CrFeCoGa (space group F-43m) by PBEsol -> net spin moment 0.50 μB/atom [measured: saturation moment per atom = 0.5175 μB (cubic quaternary Heusler, LiMgPdSn type, 8 K, magnetisation isotherm)]
Ru$_5$Co (10$\bar{1}$0) surface (space group R32), film thickness 8.0 Å by r2SCAN -> net spin moment 0.70 μB/atom
PbCdSnS$_3$ (space group P3m1), S$_\text{Pb}^{×}$, simulation box of 24 atoms by HISS+SOC -> computed largest eigenvalue gap in the neighborhood of the Fermi level 1.269 eV, computed E$_{gap}$ (HOMO-LUMO) 1.269 eV
RbLiRuF$_6$ (11$\bar{2}$0) surface (space group P312), film thickness 7.9 Å by r2SCAN -> maximum local spin moment 2.396 μB
MgCdZnSe$_3$ (11$\bar{2}$0) surface (space group P3m1), film thickness 6.2 Å by LDA -> EA 4.16 eV
cobalt phosphoselenide (1 0 0) surface (space group P2$_1$/c), film thickness 5.5 Å by HSE06 -> computed min. direct gap 0.834 eV
NaCaLaF$_6$ (space group P3), V$_\text{F}^{×}$ (next to 2 Ca, 8 F, 1 La and 1 Na), simulation box of 27 atoms by HSE06 -> average outward breathing displacement of the defect's nearest neighbours 0.011 Å, maximum atomic displacement in the host lattice 0.076 Å
Lu$_2$Ni$_2$In (1 0 0) surface (space group P4/mbm), film thickness 10.8 Å by HISS+SOC (remark: doubtful) -> DOS within ~0.2 eV of E$_F$ 0.378 states/eV per atom
Ba2SrO3 (space group Immm) by r²SCAN+D3(BJ) -> total (electronic + ionic) dielectric constant 37.2
EuFeO$_3$ (1 0 0) surface (space group Pnma), film thickness 10.7 Å by PBEsol (remark: not the ground state) -> electron work function 4.79 eV
Sc5RuPd4 (space group P4/mmm), (110) surface, 6.9 Å film by HSE03 -> computed band gap 0.00 eV
SrAu2AgGe (space group Imm2), (010) surface, 9.0 Å film by PBEsol -> surface energy per unit area 0.84 J m-2
Hf$_2$Ni$_2$Au (1 0 0) surface (space group P4/mbm), film thickness 10.4 Å by MS-PBEl -> DOS within ~0.2 eV of E$_F$ 0.590 states/eV per atom
RhPd$_3$Te$_6$ (space group R3) by PBEsol -> unit-cell parameter a 7.080 Å, lattice constant c 16.10 Å
NbW$_6$Mo$_5$ (space group Immm) by PET-OMAD-S (machine-learned potential) -> isotropic shear modulus μ (Hill approximation) 102.4 GPa, Young's modulus (Voigt–Reuss–Hill average) 272.6 GPa, Hill-averaged Poisson ratio 0.331, isotropic aggregate V$_P$ 5.236 km/s, transverse acoustic velocity v$_T$ in polycrystalline form 2.631 km/s, Debye temperature from elastic wave velocities 351.0 K
Cu2CoSnSe4 (space group I-42m), Zn substituting for Cu, 1 in 8 by SCAN+rVV10 (remark: doubtful: it includes the strain energy of another functional's geometry) -> energy of substitution -0.48 eV
Ti$_3$Au$_3$Zn$_3$AlGa$_2$ (space group P$\bar{1}$) by LDA -> DOS within ~0.4 eV of E$_F$ 0.568 states/eV per atom
HfRh$_3$Ge$_2$ (space group P6$_3$/mmc), Hf$_\text{Rh}^{×}$ (14-fold site), relative to the pure elements, supercell of 36 atoms by PET-MAD-S 1.6 (machine-learned potential) -> E$_f$ 0.19 eV
Sr$_2$As (space group I4/mmm) by PBEsol -> ΔE$_f$ -0.89 eV/atom
Cd$_2$Ge$_2$PAs$_3$ (space group C2) by evGW@r²SCAN -> computed band gap 0.75 eV
Ba$_2$Cu$_2$O$_3$, (100) film, ca. 13 Å thick, in the ordered crystal's own setting, outermost Ba sites occupied by Sr by SG4 -> E$_{vac}$ − E$_{VBM}$ 3.70 eV
KAg$_2$PSe$_4$ (space group I$\bar{4}$2m) by HSE06 -> computed min. direct gap 2.059 eV, m$_h$* (harmonic average over directions) 0.520 m₀
MgPt$_2$Zn$_2$Ga$_2$ (11$\bar{2}$0) surface (space group R$\bar{3}$m), film thickness 8.6 Å by r2SCAN -> mean nearest-neighbour distance 2.540 Å, film thickness (nucleus to nucleus) 6.878 Å, closest atom–atom distance 2.442 Å
IrAg$_2$Zn$_8$ (0 0 1) surface (space group Immm), film thickness 17.0 Å by r²SCAN+D3(BJ)-ATM -> computed band gap 0.00 eV
InGa$_3$AlP$_5$ (0 1 0) surface (space group Cm), film thickness 5.9 Å by MS-B86bl -> computed min. direct gap 0.967 eV
ZrTiFe2 (space group P4/mmm), Mg substituting for Ti, 1 in 8 by LDA -> DOS within ~0.4 eV of E$_F$ 0.616 states/eV per atom
TaMnRuGa (space group F$\bar{4}$3m), V$_\text{Ta}^{×}$, simulation box of 32 atoms by r2SCAN (remark: doubtful) -> average outward breathing displacement of the defect's nearest neighbours -0.329 Å, maximum atomic displacement in the host lattice 0.679 Å
MgLaRhGe2 (space group I-4m2), (100) surface, 12.5 Å film by HSE06 (remark: doubtful: it includes the strain energy of another functional's geometry) -> surface energy per unit area 1.38 J m-2
CaMo$_6$Te$_6$ (space group P$\bar{6}$), V$_\text{Te}^{×}$ (site 1 of 2), relative to the pure elements, supercell of 26 atoms by r2SCAN -> E$_f$ 2.48 eV
Ga2Ge2O7 (space group P21/c), (010) surface, 9.7 Å film by r2SCAN -> E$_{vac}$ − E$_{VBM}$ 8.14 eV
Ba$_6$O$_5$F (space group C2/m), N$_\text{O}$ (site 3 of 3), 1 in every 15 substituted by r2SCAN -> unit-cell parameter a 6.806 Å, unit cell dimension b 11.79 Å, lattice constant c 6.804 Å, ⟨d⟩ from the doped site to its 6 NNs 2.743 Å, relative change in volume per atom 0.977 %
Sn$_2$GeSe$_3$ (space group P3m1) by HISS -> electron band mass 0.30 m₀